DFT results

## Y2S3 (P21/m), on the lattice of Bi2S3
MACE-MPA-0 (machine-learned potential) results
isotropic shear modulus μ (Hill approximation): 16.91 GPa
Young's modulus (Voigt–Reuss–Hill average): 37.82 GPa
VRH Poisson's ratio: 0.118
longitudinal wave speed cL in a polycrystal: 3.600 km s⁻¹
vt (polycrystal): 2.369 km s⁻¹
θD from the mean sound velocity: 248.0 K

## LaLiO₂ (R-3m)
PBEsol results
CBM effective mass: 1.53 mₑ

## NiAs-type NbS (P63/mmc), at 7.5 GPa
LDA (VWN) results
DOS near EF (about ±0.2 eV): 0.656 states/eV per atom
mean magnitude of the group velocity on the Fermi surface: 5.225 10⁵ m/s

## ZrTe3 (P4/nmm)
SG4 results
remark: doubtful
DOS near EF (about ±0.2 eV): 0.664 states/eV per atom

## ReSTe (F-43m)
r2SCAN results
lattice constant a: 10.14 Å
ρ_calc: 8.825 g/cc
mean distance to the closest neighbouring atom: 2.494 Å
measured: a = 10.057 Å (diffraction)

## Ba2VInAl2S8 (P-42m)
MS0 results
remark: doubtful: it includes the strain energy of another functional's geometry
E_f: -1.52 eV atom⁻¹

## CuNbO₃ (P2₁/c), +0.8% biaxial strain in the (100) plane
PBEsol results
threshold energy for strong absorption (10 per micrometer): 1.517 eV
optical reflectivity at a wavelength of 589 nm: 35.95 %
real part of the complex refractive index at 589 nm: 3.239
imaginary part of the refractive index at 589 nm: 1.502
real part of the complex refractive index at 193 nm: 1.922
imaginary part of the refractive index at 193 nm: 1.481

## F₂Fr₃H (P-3m1)
PBEsol results
static εr: 11.3